Computed values

Task: estimate the HSE06 result for V3KO8 (P21/m, #11).
Answer: calculated band gap Eg 3.5 eV
In the lab, it shows a band gap of 1.91 eV (powder, diffuse reflectance).

Task: estimate the HSE06 result for KGe2N3 (Cmc21, #36).
Answer: calculated band gap Eg 3.3 eV

Task: estimate the DD-r²SCANH with spin-orbit coupling result for BeCdGe2P4 (I-4).
Answer: calculated band gap Eg 1.7 eV

Q: What does PBEsol give for SnCu2Tl2S4 (Ibam, #72)?
A: The calculated band gap Eg is 0.0 eV.
In experiments on it, the band gap is 1.4 eV (powder).

Task: estimate the HSE06 result for TaZn4Cd11Te16 (Cm, #8).
Answer: calculated band gap Eg 0.2 eV

Q: What does r²SCAN+rVV10 give for OsBi24As7S48 (P1, #1)?
A: The calculated band gap Eg is 0.5 eV.

Q: What does HSE06 give for Ga3SiCN3 (Pmn21, #31)?
A: The calculated band gap Eg is 3.5 eV.

Q: What does r²SCAN give for Ni6Ba2As5 (I4/mmm, #139)?
A: The calculated band gap Eg is 0.0 eV.

Task: estimate the GW (G₀W₀@r²SCAN) result for SiF4 (I-43m, #217).
Answer: calculated band gap Eg 14.0 eV

Task: estimate the HSE06 result for Sc2TeS2 (Immm, #71).
Answer: calculated band gap Eg 1.5 eV

Task: estimate the r²SCAN+U result for WAl2O6 (P42/mnm, #136).
Answer: calculated band gap Eg 2.4 eV

Q: What does HSE06 give for ordered HfGe0.5Si0.5O4 (I-4, #82)?
A: The calculated band gap Eg is 6.5 eV.

Q: What does r²SCAN give for BeCu2GeS4 (I-42m, #121)?
A: The calculated band gap Eg is 0.7 eV.

Q: What does r²SCANh give for In7Sc24PrS48 (R3, #146) (remark: 4f levels left out)?
A: The calculated band gap Eg is 2.4 eV.

Task: estimate the HSE06 result for K2MgMo2O8·2H2O (P-1).
Answer: calculated band gap Eg 5.9 eV

Q: What does HSE06 give for Cu3Ag3P2S8 (P1, #1)?
A: The calculated band gap Eg is 2.3 eV.
When Ag1.5Cu1.5PS4 (alloy, Pmn21) is measured, the band gap is 2.37 eV (diffuse reflectance).

Task: estimate the HSE06 result for Sn3AgK3Se8 (P4/nbm, #125).
Answer: calculated band gap Eg 2.1 eV
Experimentally, it has a band gap of 1.8 eV.

Task: estimate the HSE06 result for InBa2O3F (P4/nmm, #129).
Answer: calculated band gap Eg 3.7 eV
In the lab, InBa2O3F (P4/nmm) shows a band gap of 4.28 eV (powder, diffuse reflectance).

Q: What does evGW0 give for chalcopyrite SnMgP2?
A: The calculated band gap Eg is 2.4 eV.

Q: What does HSE06 give for Ca3GeN3 (R-3)?
A: The calculated band gap Eg is 1.3 eV.

Q: What does r²SCAN give for Pt60Mg12O (C2, #5) (spin polarisation off)?
A: The calculated band gap Eg is 0.0 eV.

Task: estimate the DD-r²SCANH with spin-orbit coupling result for wurtzite-derived WZn3N4.
Answer: calculated band gap Eg 4.2 eV
When it is measured, the band gap is 4.0 eV (powder, diffuse reflectance).

Task: estimate the HSE06 result for Cd5TeSe4 (I-4).
Answer: calculated band gap Eg 1.5 eV
Experiment gives CdSe0.8Te0.2 (alloy, P63mc) a band gap of 1.56 eV (film, optical absorption).

Task: estimate the GW (G₀W₀@r²SCAN) result for AlMg2AgTe4 (I-42m, #121) (start: r²SCAN).
Answer: calculated band gap Eg 3.2 eV

Task: estimate the r²SCANh result for Au8Sc7VS16 (C2/m).
Answer: calculated band gap Eg 1.3 eV

Task: estimate the G0W0 with spin-orbit coupling result for BeCd3Te4 (P-43m, #215).
Answer: calculated band gap Eg 2.1 eV

Task: estimate the r²SCAN result for KAlSe2 (I4/mcm).
Answer: calculated band gap Eg 3.6 eV

Task: estimate the PBE0 result for Zr7CuO16 (P1, #1).
Answer: calculated band gap Eg 3.0 eV

Q: What does r²SCAN+U give for W2MnLiO8 (C2/c, #15)?
A: The calculated band gap Eg is 0.9 eV.

Q: What does r²SCAN give for NiTi7C16O48 (P-1, #2)?
A: The calculated band gap Eg is 1.4 eV.

Task: estimate the an optimally tuned hybrid with spin-orbit coupling result for SnZnMgO4 (P4322, #95).
Answer: calculated band gap Eg 5.0 eV

Q: What does r²SCAN give for Ru4CaB4 (I41/acd, #142)?
A: The calculated band gap Eg is 0.0 eV.